At the AM05 level, L12-ordered Fe3Pt (at a pressure of 3 GPa) shows a V/N of 12.2 Å^3/atom. As measured, Fe3Pt (Pm-3m) at ambient pressure has a volume of 14.49 Å³/atom (diffraction).
At the DFT (PBEsol) level, Ti2Mo3Ni [P3m1, #156] (at a pressure of 10 GPa) shows a V/N of 14.2 Å^3/atom.
At the HSE06@PBE level, Ga6P5As [P3m1] shows a theoretical band-gap energy of 1.67 eV.
At the DFT (PBEsol) level, Ta5TiC3Si3 [Cm] (-1.5% biaxial strain in the (001) plane) shows a DOS within ~0.4 eV of EF of 0.415 states/eV per atom, an elastic strain energy of 6.080 meV/atom and a ⟨σ∥⟩ (tension positive) of -4.697 GPa.
At the DFT (PBE) level, MgZnTe2 [P4/mmm] shows a bulk modulus B0 of 49 GPa.
At the DFT-LDA level, ScBi2InO6 [R-3] (remark: doubtful: it includes the strain energy of another functional's geometry) shows an E_form of -2.13 eV atom⁻¹.
At the rVV10 level, PtSi (platinum silicide) [F-43m, #216] shows a DOS within ~0.2 eV of EF of 0.422 states/eV per atom, an average band velocity magnitude at EF of 9.270 10⁵ m/s and a total-energy difference E − E_Pnma of 162.7 meV/atom.
At the DFT (PBEsol) level, a sheet of TlGaS2 (thallium gallium disulfide) (+2% in-plane biaxial strain) (remark: doubtful) shows a VBM depth below vacuum of 6.66 eV.
At the r2SCAN meta-GGA level, rock-salt lead selenide shows a polycrystalline shear modulus in the Voigt-Reuss-Hill approximation of 30.46 GPa, a Young's modulus (Voigt–Reuss–Hill average) of 76.86 GPa, a C11 of 133.8 GPa, a C12 of 13.68 GPa and a C44 of 18.64 GPa. Experiment gives it a shear modulus of 25.9 GPa (clausthalite), a Young's modulus of 66.9 GPa (clausthalite), a C11 of 123.7 GPa (300 K), a C12 of 19.8 GPa (rock salt, 195.8 K) and a C44 of 15.91 GPa (298 K).
At the DFT (PBEsol) level, MgHg3S4 [Pm] shows a V/N of 24.7 Å^3/atom.
At the r2SCAN+rVV10 level, ordered In2S1.5Te1.5 [C2/m, #12] (-1% biaxial strain parallel to (100)) shows a theoretical band-gap energy of 0.00 eV.
At the DFT (PBE) level, MnP-type NiSi [Pnma] shows a bulk modulus B0 of 167 GPa. In the lab, it shows a bulk modulus of 165 GPa (powder, 300 K, synchrotron X-ray diffraction in a diamond anvil cell).
At the SCAN level, Pb2GeSSe2 [Immm, #71] (in the Pb2SnSSe2 lattice) shows a theoretical band-gap energy of 0.36 eV.
At the DFT (PBEsol) level, SrCoCO2 [P4/mmm, #123] (remark: doubtful: it includes the strain energy of another functional's geometry) shows an E_form of -0.78 eV atom⁻¹.
At the DFT (PBEsol) level, β-tin nitride [P6_3/m, #176] (+3% biaxial strain parallel to (0001)) shows a lowest q = 0 optical phonon frequency ν_opt (minus sign if imaginary) of 56.45 cm⁻¹.
At the DFT (PBE) level, PdNiB [Pmn2_1, #31] shows an a-axis lattice constant of 3.066 Å, a cell length b of 4.520 Å, a cell parameter along the c axis of 4.950 Å, a density of 8.516 g/cm^3 and a mean NN distance of 2.021 Å.
According to DFT-LDA, Mn3Co4 [R-3m, #166] has a V/N of 9.8 Å^3/atom.
At the GFN1-xTB (tight binding) level, Si4C3Ge [Pmm2] (at 6 GPa) shows a theoretical band-gap energy of 0.00 eV.
According to DFT (PBEsol), NaLiB2F8 [Amm2, #38] (+1% biaxial strain parallel to (010)) (remark: doubtful) has a mh* (harmonic average over directions) of 6.155 m_0.
According to PBE+D3(BJ), In3GaSe2S2 [P3m1] (+1.5% biaxial strain in the (0001) plane) has a theoretical direct gap Eg,dir of 0.369 eV.
According to DFT (PBE), Hf2Ge [I4/mcm, #140] (+3% biaxial strain parallel to (100)) has a theoretical band-gap energy of 0.00 eV. In the lab, unstrained Hf2Ge (I4/mcm) shows a band gap of 0 eV (metallic, no gap).
At the DFT (PBE) level, SnO2 [R32] shows a theoretical direct gap Eg,dir of 2.026 eV. In the lab, SnO2 (tetragonal, P42/mnm) shows a band gap of 3.6 eV.
According to DFT (PBEsol), Mg2TiZrO6 [R3, #146] (remark: doubtful) has a me* of 3.55 m_0.
According to HSE06@PBE, Li4TeSeO8 [Amm2] (+3% biaxial strain in the (001) plane) has a theoretical band-gap energy of 4.42 eV.
According to r2SCAN meta-GGA, BiAlO3 [R3m, #160] (+1.5% biaxial strain parallel to (0001)) has a mh* (harmonic average over directions) of 1.392 m_0, an elastic strain energy of 5.517 meV/atom and a ⟨σ∥⟩ (tension positive) of 5.518 GPa.
According to DFT (PBE), ordered GeS0.5Te0.5 [Cm, #8] (-2.25% biaxial strain parallel to (100)) has a theoretical band-gap energy of 0.25 eV.
According to PET-OMAD-S (machine-learned potential), Nb3Ga [Pm-3m, #221] (in the Nb3Si lattice) has a C11 of 134.7 GPa, a C12 of 179.7 GPa and a C44 of 90.68 GPa.
At the PBE+D3(BJ) level, WMoSe2Te2 [P-6m2, #187] (-0.5% biaxial strain parallel to (0001)) (remark: without LO-TO splitting) shows a top zone-centre optical mode of 338 cm⁻¹.
At the PET-OMat-S (machine-learned potential) level, NbAl2 [Fm-3m, #225] (remark: without LO-TO splitting) shows a top zone-centre optical mode of 278 cm⁻¹.
At the DFT (PBEsol) level, HfSnO4 [Cmmm] shows a theoretical direct gap Eg,dir of 2.309 eV.
At the DFT (PBE) level, Ru2O3 (ruthenium(III) oxide) [R-3c, #167] (remark: doubtful: it includes the strain energy of another functional's geometry) shows an E_form of -0.70 eV atom⁻¹.
According to DFT (PBEsol), LiAgTa2O6 [R3] has a theoretical band-gap energy of 2.27 eV.